First-principles data

Crystal	Space group	System	experimental value	Functional	Remark	Result
V	Fm-3m	-	V (Im-3m): volume = 13.72 Å³/atom (diffraction)	PBEsol	-	volume 13.4 Å³ per atom
hexagonal ScGaO3	#194	-	-	PBEsol	without LO-TO splitting	top optical phonon 720 cm⁻¹
monoclinic AgGaSe2O8	#12	+1.2% uniaxial strain along [001]	-	r2SCAN	doubtful	hole mass (harmonic mean over directions) 4.356 m_e
tetragonal TaW4Mo4	#139	-	-	EAM (force field)	-	lowest optical phonon at the zone centre (negative if imaginary) 103.8 cm⁻¹
Na2LiCa6N3Se3	C2/m	+1.5% biaxial strain in the (100) plane	-	PBEsol	-	volume 19.9 Å³ per atom
CdSc4Ir2	R-3m	-	-	HSE03	-	density of states within about 0.2 eV of the Fermi level 0.534 states/eV per atom
CdI2-type HfSe2	-	+1.5% uniaxial strain along [1-100]	-	rev-vdW-DF2	doubtful	mean electron mass 0.41 electron masses
triclinic C9H5N	#2	+0.75% biaxial strain in the (001) plane	-	LC-ωPBE	-	calculated band gap 9.09 eV
tetragonal Ca2NiN2	#139	+3.6% shear strain between [001] and [110]	-	PBEsol+U+SOC	-	net moment 0.00 μB per atom
trigonal LaGa2Si2	#164	on the lattice of LaAl2Si2	-	HSE06	-	density of states within about 0.2 eV of the Fermi level 0.367 states/eV per atom
Sr2Bi2O2Se3	C2/m	-	Sr2Bi2O2Se3 (P21/c): volume = 24.33 Å³/atom (295 K, diffraction)	HSE06	-	volume 24.8 Å³ per atom
monoclinic Ca2SrAl2As4	#12	-	-	PBEsol	-	density of states within about 0.2 eV of the Fermi level 0.028 states/eV per atom
orthorhombic Lu3Al7	#65	-	-	PBEsol	-	volume 19.0 Å³ per atom
triclinic C11H17NO3	#1	-	-	r2SCAN+D3(BJ)	-	energy of formation -0.28 eV per atom
hexagonal ZrSe2	#186	-	ZrSe2 (P-3m1): smallest direct gap = 1.61 eV	HSE06+D3(BJ)	-	calculated smallest direct gap 1.634 eV; shear modulus (Hill average) 26.48 GPa; Young's modulus (Hill average) 65.86 GPa; elastic constant C11 126.3 GPa; elastic constant C12 26.67 GPa; elastic constant C13 13.47 GPa
rhombohedral MgCN2	#166	-3% uniaxial strain along [0001]	-	GW (G₀W₀@PBE)	-	calculated smallest direct gap 6.381 eV
BaMnSb2	P4/nmm	-	BaMnSb2 (I4/mmm): ordered moment = 3.95 μB (for Mn, at 4 K, by neutron diffraction, on a single crystal)	LAK	-	largest spin moment on one atom 4.180 μB
monoclinic Cd2Ti2SnO8	#12	-	-	HSE06	-	density 5.770 g/cm³; mean distance to the nearest neighbour 1.993 Å; lattice constant a 11.15 Å; lattice constant b 6.073 Å; lattice constant c 5.233 Å; β of the conventional cell 112.8 °
rhombohedral PbZrO3	#167	-	PbZrO3 (Pbam): refractive index = 2.18 (at 589 nm, middle principal value)	HSE06	-	onset of strong absorption (10 per μm) 4.327 eV; reflectance at 589 nm 16.13 %; refractive index at 589 nm 2.342; extinction coefficient at 589 nm 0.000; refractive index at 193 nm 2.883; extinction coefficient at 193 nm 1.520
monoclinic La2SiO5	#15	-3% biaxial strain in the (001) plane	-	PBEsol	without LO-TO splitting	top optical phonon 945 cm⁻¹
PbMn2Cl6	P-31m	-	-	PET-OMat-S (machine-learned potential)	-	bulk modulus 34 GPa
Nb3C2	P4/mbm	-	-	HSE06	-	energy of formation -0.30 eV per atom
hexagonal Hf3Rh2PtAl3	#189	-	-	SevenNet-0 (machine-learned potential)	doubtful: it relaxed to a cell whose proportions differ from the given one's by over 8%	lowest optical phonon at the zone centre (negative if imaginary) 64.67 cm⁻¹
tetragonal CrRh4	#87	-3% biaxial strain in the (001) plane, other dimensions held	-	PBEsol+DMFT	-	largest lasting moment of a d shell in the paramagnet 1.304 μB; largest instantaneous moment of a d shell 2.468 μB; mass enhancement of the quasiparticles 1.700